Simulation summary

Q: What does DFT (LDA) give for CaCoMnGe2 [I-4m2] (+0.5% biaxial strain in the (001) plane)?
A: The net magnetization is 0.43 μB/atom.

Task: estimate the DFT-r2SCAN result for hexagonal Zn3Au2Sc3 [P-62m, No. 189].
Answer: ΔEf -0.55 eV/atom

Task: estimate the DFT-r2SCAN result for monoclinic Al3Ga4N5AsP [Cm, No. 8].
Answer: volumetric mass density 4.729 g/cm³, mean nearest-neighbour distance 1.979 Å, a-axis lattice constant 24.78 Å, unit cell dimension b 3.346 Å, unit cell dimension c 4.615 Å and conventional unit cell angle β 100.4 deg

Q: What does DFT-r2SCAN give for CaNi3Al2 [P6/mmm] (at 4 GPa)?
A: The atomic volume is 14.4 A^3/atom.

Task: estimate the DFT-HSE06 result for tetragonal AgIrSc2 [P4/mmm, No. 123].
Answer: ΔEf -0.72 eV/atom

Task: estimate the mBEEF result for chalcopyrite CdSiAs2 [I-42d] (+2% biaxial strain in the (100) plane).
Answer: strain energy 5.514 meV per atom and direction-averaged in-plane stress σip (positive for tension) 1.968 GPa

Q: What does PET-OMat-S (machine-learned potential) give for SrPtGe3 [I4mm] (on the lattice of SrNiGe3) (remark: without LO-TO splitting)?
A: The highest phonon wavenumber at q = 0 (without LO–TO splitting) is 245 1/cm.

Q: What does DFT-PBEsol give for ErFe2Si2 [I4/mmm] (+1% biaxial strain in the (001) plane) (remark: doubtful)?
A: The unit cell dimension c is 9.388 Å and the ε⊥ (normal to the (001) plane) is -1.828 %.
Experimentally, unstrained ErFe2Si2 (I4/mmm) has a = 3.882, c = 9.876 Å (293 K, powder diffraction).